DFT results

Within optB88-vdW, In4P3Cl3 in P-1 (+2% (001) biaxial strain) is found to have a density of states within about 0.2 eV of the Fermi level of 0.387 states/eV per atom, an energy relative to the unstrained cell of 4.095 meV/atom and a mean in-plane stress, positive in tension of 1.158 GPa.
SrRuO3 (strontium ruthenium oxide) in I4/mcm was studied in DFT (PBEsol), where its density of states within about 0.2 eV of the Fermi level equals 0.506 states/eV per atom, its spin polarisation near the Fermi level equals -22.87 % and its largest spin moment on one atom equals 0.935 μB. In experiments on SrRuO3 (Pnma), the ordered moment is 1.4 μB (for Ru, neutron powder diffraction).
Within AM05, ScTe (scandium telluride) in Fm-3m is found to have a density of states within about 0.2 eV of the Fermi level of 0.725 states/eV per atom and a mean Fermi velocity of 5.764 10⁵ m/s.
B2 RuGa (in the RuAl lattice) was studied in RPBE, where its density of states within about 0.2 eV of the Fermi level equals 0.898 states/eV per atom and its mean Fermi velocity equals 4.767 10⁵ m/s.
Bi4P3Cl3 in C2/m (-0.75% (001) biaxial strain) was studied in PBE+D3(BJ), where its density of states within about 0.2 eV of the Fermi level equals 0.301 states/eV per atom, its energy relative to the unstrained cell equals 0.608 meV/atom and its mean in-plane stress, positive in tension equals -0.445 GPa.
V2O3 (vanadium oxide) in R-3m (+0.8% (0001) biaxial strain) was studied in DFT (PBEsol), where its density of states within about 0.2 eV of the Fermi level equals 0.420 states/eV per atom, its energy relative to the unstrained cell equals 2.228 meV/atom and its mean in-plane stress, positive in tension equals 2.443 GPa.
Ti2PdCoSi4 in Pm (at 3 GPa) was studied in WC, where its density of states within about 0.2 eV of the Fermi level equals 0.509 states/eV per atom.
the Hf-Fe compound HfFe2 in Fd-3m (ferromagnetic) was studied in DFT (r2SCAN), where its density of states within about 0.2 eV of the Fermi level equals 0.488 states/eV per atom, its spin polarisation near the Fermi level equals 2.51 % and its largest spin moment on one atom equals 2.232 μB.
Within DFT (PBEsol), the Pt-Zn-In compound Pt3Zn3In2 in Pmm2 is found to have a density of states within about 0.2 eV of the Fermi level of 0.310 states/eV per atom.
Within LAK, Y2PdInSi4 (yttrium palladium indium silicide) in P4/mmm is found to have a density of states within about 0.2 eV of the Fermi level of 0.418 states/eV per atom.
Within DFT (PBEsol), the Ti-W compound TiW in Cmmm (-2% (001) biaxial strain) is found to have a density of states within about 0.2 eV of the Fermi level of 1.393 states/eV per atom, a mean Fermi velocity of 4.084 10⁵ m/s, an energy relative to the unstrained cell of 12.16 meV/atom and a mean in-plane stress, positive in tension of -6.727 GPa.
Within DFT (PBEsol), the Co-Pt-Ni compound CoPt2Ni in Pmmm (ε_biax = +3% in the (100) plane, all other strains zero) is found to have a density of states within about 0.2 eV of the Fermi level of 1.212 states/eV per atom, a mean Fermi velocity of 3.043 10⁵ m/s, a spin polarisation near the Fermi level of -56.82 %, a largest spin moment on one atom of 1.968 μB, an energy relative to the unstrained cell of 38.44 meV/atom and a mean in-plane stress, positive in tension of 14.83 GPa.